Calculated properties

crystal  space group  system  theory  calculated smallest direct gap [eV]  experiment
ordered Cd0.5Zn0.5S0.5Se0.5  P3m1, no. 156  -  DFT (PBE)  1.084  Cd0.5Zn0.5S0.5Se0.5 (wurtzite, P63mc): band gap = 2.45 eV (film, 300 K, optical transmission)
cadmium sulfide (CdS)  P6_3mc, no. 186  in the unit cell of CdSe  PBEsol0  2.062  unstrained CdS (P63mc): band gap = 2.42 eV (bulk)
scandium lead tantalum oxide (ScPb2TaO6)  Pmm2, no. 25  under biaxial strain of -1% in the (001) plane  HSE06 hybrid DFT  3.749  -
BiSbSe2Te  R3m  -  HSE03  0.592  BiSbSe2Te (tetradymite solid solution, R-3m): band gap = 0.3 eV (77 K, scanning tunneling spectroscopy)